Compound & Symmetry & System & Method & Remark & Result & observed \\
\hline
monoclinic K$_3$CoZn$_2$F$_9$ & C2/m, monoclinic & - & PBE+U & - & lattice constant a 5.840 Å; b-axis length 5.841 Å; unit-cell parameter c 12.39 Å; conventional unit-cell parameter β 90.00 ° & - \\
orthorhombic ordered Sn$_{0.5}$Ge$_{0.5}$O$_2$ & Cmmm, orthorhombic & +1% isotropic strain within the (001) plane & rigid-ion Morse (force field) & without LO-TO splitting & maximum zone-center phonon frequency (no LO-TO splitting) 894 1/cm & - \\
rhombohedral Hf$_2$Zr$_2$C$_3$N & R3m, rhombohedral & - & MACE-MPA-0 (machine-learned potential) & - & volume per atom 12.6 Å³ per atom & - \\
Zr2VRu3Si3 & Amm2 & - & PBE & - & near-Fermi-level density of states (DOS, window half-width ≈ 0.2 eV) 0.626 states/eV per atom; spin polarization near the Fermi level 21.18 %; largest local spin magnetic moment μ$_{spin}$ 1.012 μ_B & - \\
Mn2FeCo3Ni6 & Pmm2 & +1.6% biaxial strain in the (001) plane & r²SCAN & - & net magnetic moment μ 1.66 μ_B/atom & - \\
orthorhombic MoO$_3$ & - & - & LDA & - & electron effective mass 0.70 m₀ & - \\
Sn2GeSeTe2 & P3m1 & - & PBEsol0 & doubtful: the step to a band edge, which was taken from another method's bands, may not hold here & computed smallest direct gap 0.781 eV & - \\
In2AlAs3 & P3m1 & - & GW (G0W0 from PBE) & - & computed smallest direct gap 0.668 eV & - \\
rhombohedral LiAuTaCl$_6$ & R3, rhombohedral & uniaxially strained by -3% along [1-100] & rev-vdW-DF2 & doubtful: the average over energy may be far from the value at the Fermi level itself, and can even change the other way & near-Fermi-level density of states (DOS, window half-width ≈ 0.2 eV) 0.632 states/eV per atom & - \\
monoclinic ordered Ta$_{0.4}$Nb$_{0.6}$As & C2/m, monoclinic & - & LDA & - & near-Fermi-level density of states (DOS, window half-width ≈ 0.2 eV) 0.604 states/eV per atom & - \\
orthorhombic ordered K$_{0.6}$Na$_{0.4}$Cl & Immm, orthorhombic & +1% axial strain along [010] at fixed cross-section & PET-MAD-S 1.6 (machine-learned potential) & - & strain-induced change in total energy 0.410 meV/atom; uniaxial stress (+ tensile, − compressive) 0.461 GPa & - \\
InGaSb2 & Cm & +2.4% biaxial strain in the (100) plane & PET-OMAD-S (machine-learned potential) & - & strain-induced change in total energy 10.17 meV/atom; mean biaxial stress (tension positive) 2.074 GPa & - \\
Co4GeSi & P-6m2 & - & r²SCAN & doubtful: it includes the strain energy of another functional's geometry & ΔE$_f$ -0.03 eV/atom & - \\
monoclinic VW$_2$MoSi$_8$ & P2/m, monoclinic & - & r²SCAN & - & lattice constant a 4.505 Å; b-axis length 4.508 Å; unit-cell parameter c 7.811 Å; mass density 7.738 g/cc; mean nearest-neighbour (NN) spacing 2.565 Å; conventional unit-cell parameter β 90.08 ° & - \\
hexagonal NaO & P6$_3$/mmc, hexagonal & - & PBE & - & E − E(P-62m) 593.4 meV/atom & - \\
hexagonal MnTe & P6$_3$/mmc, hexagonal & +3% biaxial strain parallel to (11-20), zero out-of-plane strain & WC & - & computed E$_{gap}$ 0.00 eV & MnTe (P63/mmc): band gap = 1.3 eV (roughly, an indirect gap, at liquid-helium temperature, on a bulk sample) \\
Ni3Sn2Sb2 & Cm & +3% biaxial strain in the (001) plane & PBEsol & - & maximum first-shell Ni–neighbour separation r$_{max}$ 2.878 Å; strain along the (001) plane normal -2.559 % & - \\
4H-ZnS & - & - & PBEsol & - & volume per atom 19.2 Å³ per atom & volume = 19.81 Å³/atom (4-layer polytype, diffraction) \\
orthorhombic Ti$_2$N$_2$Se & Cmc2$_1$, orthorhombic & - & r²SCAN & - & computed smallest direct gap 1.193 eV & - \\
GaAlN2 & Cm & Cm order with 44% unlike pairs & PBE+D2 & doubtful: it includes the strain energy of another functional's geometry & total energy minus that of the Cm configuration in which 56% of pairs are unlike 1.208 meV/atom & - \\
rock-salt TiN & Fm-3m, cubic & uniaxially strained by -1% along [110] & PBEsol & - & mass density 5.557 g/cc; mean nearest-neighbour (NN) spacing 2.095 Å; shortest N nearest-neighbour distance 2.095 Å; maximum first-shell N–neighbour separation r$_{max}$ 2.106 Å; avg. transverse strain ε$_T$ 0.248 % & unstrained TiN (cubic, Fm-3m): density = 5.4 g/cm³ (293 K) \\
Pb3Ge & C2/m & on the lattice of Sn3Ge & PBEsol & - & computed E$_{gap}$ 0.00 eV & - \\
trigonal WMoSSe$_3$ & P3m1, trigonal & +1.5% isotropic strain within the (0001) plane & PET-OMat-S+D3(BJ) (machine-learned potential) & - & strain-induced change in total energy 6.258 meV/atom; mean biaxial stress (tension positive) 3.361 GPa & - \\
cubic BaTiO$_3$ & - & uniaxially strained by -0.8% along [110] & PBE & - & strain-induced change in total energy 0.761 meV/atom; uniaxial stress (+ tensile, − compressive) -2.232 GPa & - \\
trigonal ZrPCl & P3m1, trigonal & - & PBE+D3(BJ) & - & computed E$_{gap}$ 1.74 eV & - \\
Pb4SSeTe2 & C2/m & - & PBEsol & - & average distance from the Pb site to its 4 nearest neighbors 3.067 Å & - \\
cubic MnRhCd$_2$ & Fm-3m, cubic & under 3 GPa & r²SCAN & - & net magnetic moment μ 1.01 μ_B/atom & - \\
tetragonal InGaAl2N4 & P-42m, No. 111 & -0.5% biaxial strain in the (001) plane & PET-OMAD-S (machine-learned potential) & - & strain-induced change in total energy 0.402 meV/atom; mean biaxial stress (tension positive) -1.128 GPa & - \\
Na2Ba2H3F3 & P-4m2 & - & PBEsol+D3(BJ) & doubtful & electron effective mass 0.97 m₀ & - \\
In3GaSe4 & Pm & - & HSE06@PBE & - & computed E$_{gap}$ 1.06 eV & - \\
monoclinic Co$_{10}$Pd$_5$Ni & Pm, monoclinic & - & EAM (force field) & without LO-TO splitting & maximum zone-center phonon frequency (no LO-TO splitting) 281 1/cm & - \\
Ta2VC3 & P-3m1 & -2.4% uniaxial strain along [0001] & PBE & - & lattice constant a 3.135 Å; unit-cell parameter c 7.346 Å; mass density 11.92 g/cc; mean nearest-neighbour (NN) spacing 2.170 Å; shortest Ta nearest-neighbour distance 2.189 Å; maximum first-shell Ta–neighbour separation r$_{max}$ 2.233 Å & - \\